With LDA, we obtain for monoclinic AlGaYN₃ [#8] a direction-averaged hole mass m_h (harmonic mean) of 1.197 m_e.
With PBEsol, we obtain for a Sn substitutional on In in rhombohedral InPd [#166] (1 out of 16) a substitutional energy of 0.09 eV.
Calculations on the (112̄0) facet of trigonal Ga₃P₂Sb [#156] (film 7.9 angstroms in thickness) with HSE06 yield a calculated lowest direct bandgap of 1.917 eV. Experimentally, Ga3P2Sb (alloy, F-43m) has a band gap of 1.65 eV (film).
With PBEsol, we obtain for the (001) facet of lautite (CuAsS) (film 10.7 angstroms in thickness) a density of states N(E) averaged over approximately E_F ± 0.2 eV of 0.425 states/eV per atom.
Calculations on monoclinic InAl₂GaO₆ [#6] with PBE (remark: doubtful) yield a direction-averaged hole mass m_h (harmonic mean) of 2.093 m_e.
Calculations on a two-dimensional (2D) nanosheet of tetragonal SnCuO₂ [#99] (number of layers: 4) with PBE+U+D3(BJ) yield a calculated E_g of 0.00 eV.
Calculations on AlGaN2 [P-4m2] with r²SCAN yield an a-axis length of 3.138 angstrom and a length of lattice vector c of 8.851 angstrom.
Calculations on a two-dimensional (2D) nanosheet of monoclinic SbBr₃ [#12] (number of layers: 1) with HSE06 yield an ionization energy of 7.25 eV.
With PBEsol, we obtain for a neutral As monovacancy in B1 YAs (supercell size: 32 atoms) a mean outward displacement of first-shell atoms from the defect site of 0.052 angstrom and a maximum host-atom displacement of 0.052 angstrom.
Calculations on Cs2AgYCl6 [Fm-3m] with r²SCAN yield a calculated maximum gap around the Fermi energy of 4.473 eV and a calculated highest occupied to lowest unoccupied eigenvalue gap of 4.473 eV.
Calculations on Ge3SnSi2N8 [P1] with PET-MAD-S 1.6 (machine-learned potential) yield a VRH shear modulus G of 105.3 GPa, a Hill-averaged Young's modulus of 271.8 GPa, a highest Gamma-point phonon wavenumber of the calculated cell of 937.1 cm-1, a ΔH_mix relative to Ge₃Si₃N₈ (C2) and Ge₃Sn₃N₈ (C2) of 53.88 meV per atom, a VRH Poisson's ratio of 0.290 and a calculated Vickers hardness (empirical relation) of 15.90 GPa.
Calculations on neutral antisite Cu on the Co sublattice in tetragonal Al₂CuCo [#123] (supercell size: 32 atoms) with LDA (remark: doubtful) yield a net spin magnetization integrated over the cell of 0.018 Bohr magnetons.